Calculated properties

MS2 gives RTP (RbTiO5P) a formation energy of -2.71 eV/atom.
In the lab, NaH (Fm-3m) shows a = 4.89 Å (rock salt). r2SCANh predicts that NaH (Fm-3m) has a lattice constant a of 4.794 Å.
r2SCANh gives CsCl-type CoTi a volume of 13.6 Å³/atom.
optB86b-vdW gives tetragonal Be12Ti a net magnetic moment of 0.00 μB/atom.
In the lab, In3Pd2 (P-3m1) shows a formation enthalpy of -276.1 kJ/mol (powder, 320 K, tin solution calorimetry). PBE+D3 predicts that In3Pd2 (P-3m1) has a formation energy of -0.46 eV/atom.
rVV10 gives orthorhombic KCN (Pmmn) (remark: in the model cell's axes, which needn't be the real crystal's) an elastic constant C11 of 30.9 GPa, an elastic constant C12 of 3.5 GPa, an elastic constant C13 of 24.8 GPa, an elastic constant C33 of 46.1 GPa, an elastic constant C44 of 2.4 GPa and an elastic constant C66 of 3.8 GPa.
DFT-PBEsol gives monoclinic double perovskite NbYSr2O6 (remark: of the electrons alone, at long wavelengths) a refractive index of 2.16 and a birefringence of 0.0126.
When CaI2 (P-3m1) is measured, the formation enthalpy is -533.5 kJ/mol (single crystal, 298 K). optB86b-vdW predicts that CaI2 (P-3m1) has a formation energy of -1.67 eV/atom.
rVV10 predicts that rhombohedral CsGeBr3 (R3m) has a volume of 35.3 Å³/atom.
optB86b-vdW gives Ga2CoO4 (Imma) a spin moment of Co of 2.45 μB.
B3LYP gives Ti5BaO11 (P2_1/c) a calculated least direct gap of 4.62 eV.
optB86b-vdW gives Zn2CaP2 (P-3m1) a calculated band gap of 0.85 eV.
In the lab, Si (Fd-3m) shows a zone-centre LO phonon of 520 cm⁻¹ (diamond, degenerate with TO, Raman). optB86b-vdW predicts that diamond cubic Si (Fd-3m) (remark: the same as without the splitting, since it has no polar mode) has a highest phonon at Γ with LO-TO splitting of 506 cm⁻¹.
In the lab, MnKF3 (Pm-3m) shows a shear modulus of 30.96 GPa (perovskite, single crystal, 298 K, Hill average of single-crystal constants, ultrasonic pulse), a Poisson's ratio of 0.294 (cubic perovskite, 298 K, Hill average of single-crystal elastic constants, ultrasonic pulse), a C11 of 115.3 GPa (perovskite, 293 K, sound velocity) and a C12 of 40.5 GPa (cubic, single crystal, Brillouin scattering). LAK predicts that cubic perovskite MnKF3 (Pm-3m) has an isotropic shear modulus of 31.6 GPa, an isotropic Young's modulus of 82.8 GPa, an isotropic Poisson's ratio of 0.310, an elastic constant C11 of 130 GPa, an elastic constant C12 of 43.9 GPa and an elastic constant C13 of 43.9 GPa.
revTPSS gives cubanite (Fe2CuS3) (remark: in its own antiferromagnetic order) a net magnetic moment of 0.00 μB/atom.
Experiment gives RuBaO3 (R-3m) a = 5.75, c = 21.6 Å (9R, ceramic). r2SCANh predicts that 9R-RuBaO3 has a lattice constant a of 5.748 Å and a lattice constant c of 21.592 Å.
Experiment gives As2S3 (P21/c) a = 4.263, b = 9.606, c = 12.184 Å (monoclinic alpha (orpiment), 300 K, P21/c setting, synchrotron powder XRD, on the paper's own axes). revTPSS predicts that orpiment (As2S3) (P2_1/c) has a lattice constant a of 4.246 Å, a lattice constant b of 9.935 Å, a lattice constant c of 12.177 Å and a cell angle β of 109.99 degrees.
Measurements on RbH (Fm-3m) find a volume of 27.50 Å³/atom (diffraction). DFT-PBE gives rock-salt RbH (Fm-3m) a volume of 27.7 Å³/atom.
Measurements on GaP (F-43m) find a zone-centre TO phonon of 10.97 THz (cubic). PBE+D3 predicts that 3C-GaP has a TO phonon at Γ of 359 cm⁻¹.
In experiments on ReB2 (P63/mmc), the shear modulus is 276 GPa (polycrystal, 300 K, resonant ultrasound spectroscopy), the Young's modulus is 661 GPa (hexagonal ReB2 type, 295 K, resonant ultrasound spectroscopy), the Poisson's ratio is 0.21 (hexagonal ReB2 type, 295 K, resonant ultrasound spectroscopy), the C11 is 674 GPa (hexagonal ReB2 type, 295 K, resonant ultrasound spectroscopy), the C12 is 192 GPa (hexagonal ReB2 type, 295 K, resonant ultrasound spectroscopy) and the C13 is 185 GPa (295 K, resonant ultrasound spectroscopy). revTPSS gives hexagonal ReB2 (P6_3/mmc) an isotropic shear modulus of 289 GPa, an isotropic Young's modulus of 684 GPa, an isotropic Poisson's ratio of 0.184, an elastic constant C11 of 672 GPa, an elastic constant C12 of 178 GPa and an elastic constant C13 of 132 GPa.
Measurements on Ba3InS4Cl (I4/mcm) find a = 8.361, c = 14.381 Å (296 K, diffraction). DFT-PBE gives Ba3InS4Cl (I4/mcm) a lattice constant a of 8.445 Å and a lattice constant c of 14.551 Å.
DFT (LDA) predicts that Hg3Cs2S4 (Ibam) has a formation energy of -0.65 eV/atom.
r2SCAN0 predicts that MnGeAs2 (I-42d) has a spin moment of Mn of 4.40 μB.
Experiment gives CuAs2O4 (P42/mbc) a = 8.592, c = 5.573 Å (tetragonal trippkeite (schafarzikite type), crystal structure determination). optB88-vdW gives CuAs2O4 (P42/mbc) a lattice constant a of 8.687 Å and a lattice constant c of 5.622 Å.